Computed values

KNaAl2Te4 [I422, tetragonal] (under uniaxial strain of +1.5% in the [001] direction) was studied in PBEsol (remark: without LO-TO splitting), where its ω_max(Γ) equals 331 cm^-1. HfSnO4 [Cmmm, orthorhombic] ((001)-plane biaxial strain: +1%) was studied in PBE, where its strain energy equals 2.255 meV atom⁻¹ and its average of the two in-plane principal stresses (tension taken as positive) equals 3.112 GPa. Within PBE, FeCoNi2B2 [Fmm2, orthorhombic] is found to have a density of states within about 0.2 eV of the Fermi energy of 0.929 states/eV per atom, a spin polarization near the Fermi level of -36.15 % and a maximum local spin moment of 1.839 μB. V2MnFe [P4/mmm, tetragonal] was studied in LDA, where its net magnetic moment μ equals 0.13 μ_B/atom. AuVTe2 [P-3m1, trigonal] was studied in PBE (remark: not the ground state), where its net magnetic moment μ equals 0.00 μ_B/atom. zinc-blende BP [F-43m] was studied in PBE, where its average volume per atom equals 11.7 Å³ per atom. Experiment gives BP (F-43m) a volume of 11.77 Å³/atom (diffraction). Within PBE, PdPtCo2O4 [P2/m, monoclinic] is found to have an a-axis length of 4.957 Å, a b-axis length of 2.852 Å, a c of 6.185 Å, a ρ of 9.527 g/cm³, an average nearest-neighbour interatomic distance of 1.936 Å and a conventional-cell β of 105.5 °. A sheet of HfSnSiGeTe8 was studied in r2SCAN (remark: doubtful: it includes the strain energy of another functional's geometry), where its ΔE_f equals -0.26 eV per atom. Ga2AlAs3 [P3m1] was studied in RPBE+D3(BJ), where its m_e* equals 0.06 mₑ. Within HSE06@PBE, Mg2SSe [R3m, rhombohedral] is found to have a computed smallest direct gap of 3.659 eV. Within LDA, Fe2Co2Ni3 [I4mm, tetragonal] (remark: doubtful: it includes the strain energy of another functional's geometry) is found to have a ΔE_f of 0.05 eV per atom. Within PET-MAD-S 1.6 (machine-learned potential), NiZr [Pm-3m, cubic] is found to have a bulk modulus B of 121 GPa.